According to GFN1-xTB (tight binding), wurtzite InAs (space group P63mc) has an elastic stiffness constant C44 of 11.16 GPa, a Voigt-Reuss-Hill Poisson ratio ν_VRH of 0.375, a calculated Vickers hardness (empirical relation) of 2.191 GPa, a polycrystalline longitudinal elastic wave velocity vl of 3.598 km s⁻¹, a transverse sound velocity vt of the polycrystalline aggregate of 1.609 km s⁻¹ and a θD^el of 177.7 K. In experiments on InAs (F-43m), the Poisson's ratio is 0.282 (isotropic average of measured elastic constants), the Knoop hardness is 381 kgf/mm² (300 K), the longitudinal speed of sound is 4.2 km/s and the transverse speed of sound is 2.35 km/s. In experiments on InAs (sphalerite, F-43m), the Debye temperature is 262 K (0 K).
At the r2SCAN level, CuNi7 (space group Fm-3m) shows an elastic stiffness constant C44 of 138.7 GPa, a maximum atom-resolved spin moment of 0.718 μB, a Voigt-Reuss-Hill Poisson ratio ν_VRH of 0.302, a polycrystalline longitudinal elastic wave velocity vl of 6.063 km s⁻¹, a transverse sound velocity vt of the polycrystalline aggregate of 3.228 km s⁻¹ and a θD^el of 488.5 K.
According to PBEsol, CdHgTe2 (space group P3m1) (remark: doubtful) has an elastic stiffness constant C44 of 10.56 GPa, a Voigt-Reuss-Hill Poisson ratio ν_VRH of 0.364, a polycrystalline longitudinal elastic wave velocity vl of 2.909 km s⁻¹, a transverse sound velocity vt of the polycrystalline aggregate of 1.346 km s⁻¹ and a θD^el of 138.7 K.
According to Stillinger-Weber (force field), Cd3Se3TeZn (space group P3m1) has an elastic stiffness constant C44 of 27.11 GPa, a Voigt-Reuss-Hill Poisson ratio ν_VRH of 0.273, a polycrystalline longitudinal elastic wave velocity vl of 4.022 km s⁻¹, a transverse sound velocity vt of the polycrystalline aggregate of 2.246 km s⁻¹ and a θD^el of 245.6 K.
According to PBEsol, Ge2SSe (space group R-3m) has an elastic stiffness constant C44 of 73.12 GPa, a Voigt-Reuss-Hill Poisson ratio ν_VRH of 0.202, a polycrystalline longitudinal elastic wave velocity vl of 5.118 km s⁻¹, a transverse sound velocity vt of the polycrystalline aggregate of 3.128 km s⁻¹ and a θD^el of 377.3 K.
At the MACE-MPA-0 (machine-learned potential) level, AlO4ScZn (space group R3m) shows an elastic stiffness constant C44 of 58.71 GPa.
At the Stillinger-Weber (force field) level, Cd4S2SeTe (space group P3m1) shows an elastic stiffness constant C44 of 29.03 GPa, a Voigt-Reuss-Hill Poisson ratio ν_VRH of 0.259, a polycrystalline longitudinal elastic wave velocity vl of 4.159 km s⁻¹, a transverse sound velocity vt of the polycrystalline aggregate of 2.371 km s⁻¹ and a θD^el of 259.6 K.
At the SevenNet-l3i5 (machine-learned potential) level, Br4ClK5 (space group I4/mmm) shows an elastic stiffness constant C44 of 5.17 GPa, a Voigt-Reuss-Hill Poisson ratio ν_VRH of 0.277, a polycrystalline longitudinal elastic wave velocity vl of 3.063 km s⁻¹, a transverse sound velocity vt of the polycrystalline aggregate of 1.703 km s⁻¹ and a θD^el of 169.7 K. In the lab, KCl0.2Br0.8 (alloy, Fm-3m) shows a Debye temperature of 179 K (single crystal, from elastic constants).
According to MACE-MPA-0 (machine-learned potential), GaLa2O6Ti (space group P4/mmm) has an elastic stiffness constant C44 of 81.96 GPa, a Voigt-Reuss-Hill Poisson ratio ν_VRH of 0.308, a polycrystalline longitudinal elastic wave velocity vl of 6.783 km s⁻¹, a transverse sound velocity vt of the polycrystalline aggregate of 3.571 km s⁻¹ and a θD^el of 517.0 K.
At the LDA level, rock-salt titanium nitride shows an elastic stiffness constant C44 of 177.8 GPa, a Voigt-Reuss-Hill Poisson ratio ν_VRH of 0.228, a polycrystalline longitudinal elastic wave velocity vl of 10.35 km s⁻¹, a transverse sound velocity vt of the polycrystalline aggregate of 6.146 km s⁻¹ and a θD^el of 970.7 K. As measured, it has a C44 of 163 GPa (cubic), a Poisson's ratio of 0.222 (ceramic, hot isostatically pressed at 180 MPa, about 99.3% dense, vibrating discs), a longitudinal speed of sound of 9.4 km/s (Brillouin scattering), a transverse speed of sound of 5.72 km/s (Brillouin scattering) and a Debye temperature of 650 K.
According to PET-MAD-S 1.6 (machine-learned potential), Ge2Si3Sn (space group P3m1) has an elastic stiffness constant C44 of 34.67 GPa, a Voigt-Reuss-Hill Poisson ratio ν_VRH of 0.264, a calculated Vickers hardness (empirical relation) of 5.870 GPa, a polycrystalline longitudinal elastic wave velocity vl of 5.409 km s⁻¹, a transverse sound velocity vt of the polycrystalline aggregate of 3.065 km s⁻¹ and a θD^el of 355.3 K.
At the PBEsol level, hexagonal-diamond germanium shows an elastic stiffness constant C44 of 37.74 GPa.
At the PBE level, fcc gold shows an elastic stiffness constant C44 of 26.24 GPa. Experiment gives it a C44 of 42.4 GPa (cubic, 298 K).
At the SevenNet-0 (machine-learned potential) level, GaAl2BSb4 (space group P3m1) shows an elastic stiffness constant C44 of 11.50 GPa.
At the MACE-MPA-0 (machine-learned potential) level, Pb2SnTiO6 (space group P4/mmm) shows an elastic stiffness constant C44 of 80.18 GPa, a Voigt-Reuss-Hill Poisson ratio ν_VRH of 0.285, a polycrystalline longitudinal elastic wave velocity vl of 5.628 km s⁻¹, a transverse sound velocity vt of the polycrystalline aggregate of 3.085 km s⁻¹ and a θD^el of 432.9 K.
At the SevenNet-0 (machine-learned potential) level, EuPbSeTe (space group R3m) shows an elastic stiffness constant C44 of 27.30 GPa.
According to MACE-MPA-0 (machine-learned potential), CdS2Zn (space group P3m1) (keeping the CdZnSe2 lattice) has an elastic stiffness constant C44 of 17.15 GPa.
According to MACE-MPA-0 (machine-learned potential), CNbSiTi (space group P4/mmm) has an elastic stiffness constant C44 of 51.57 GPa and a Voigt-Reuss-Hill Poisson ratio ν_VRH of 0.328.
At the SevenNet-0 (machine-learned potential) level, AuC2N2Rb (space group R-3) shows an elastic stiffness constant C44 of 2.66 GPa, a Voigt-Reuss-Hill Poisson ratio ν_VRH of 0.339, a polycrystalline longitudinal elastic wave velocity vl of 1.911 km s⁻¹, a transverse sound velocity vt of the polycrystalline aggregate of 0.943 km s⁻¹ and a θD^el of 104.3 K.
According to PBEsol, rock-salt hafnium nitride has an elastic stiffness constant C44 of 122.4 GPa, a Voigt-Reuss-Hill Poisson ratio ν_VRH of 0.257, a polycrystalline longitudinal elastic wave velocity vl of 6.062 km s⁻¹, a transverse sound velocity vt of the polycrystalline aggregate of 3.465 km s⁻¹ and a θD^el of 509.8 K. Experimentally, it has a C44 of 150 GPa (rock salt), a Poisson's ratio of 0.25 (cubic) and a Debye temperature of 421 K (B1, calorimetric, computed per mole of metal atoms, not per mole of all atoms, low-temperature specific heat).
At the MACE-MPA-0 (machine-learned potential) level, Ni4InGa (space group P-6m2) shows an elastic stiffness constant C44 of 18.39 GPa.
At the PBE level, CdHgSTe (space group R3m) (remark: doubtful) shows an elastic stiffness constant C44 of 11.80 GPa, a Voigt-Reuss-Hill Poisson ratio ν_VRH of 0.360, a polycrystalline longitudinal elastic wave velocity vl of 2.997 km s⁻¹, a transverse sound velocity vt of the polycrystalline aggregate of 1.403 km s⁻¹ and a θD^el of 149.1 K.
According to PET-OMAD-S+D3(BJ) (machine-learned potential), Ti2SiN4 (space group I-42d) has an elastic stiffness constant C44 of 98.14 GPa, a Voigt-Reuss-Hill Poisson ratio ν_VRH of 0.298, a polycrystalline longitudinal elastic wave velocity vl of 8.147 km s⁻¹, a transverse sound velocity vt of the polycrystalline aggregate of 4.371 km s⁻¹ and a θD^el of 666.1 K.
According to PET-MAD-S 1.6+D3(BJ) (machine-learned potential), I6SbY (space group R3) has an elastic stiffness constant C44 of 4.55 GPa and a Voigt-Reuss-Hill Poisson ratio ν_VRH of 0.249.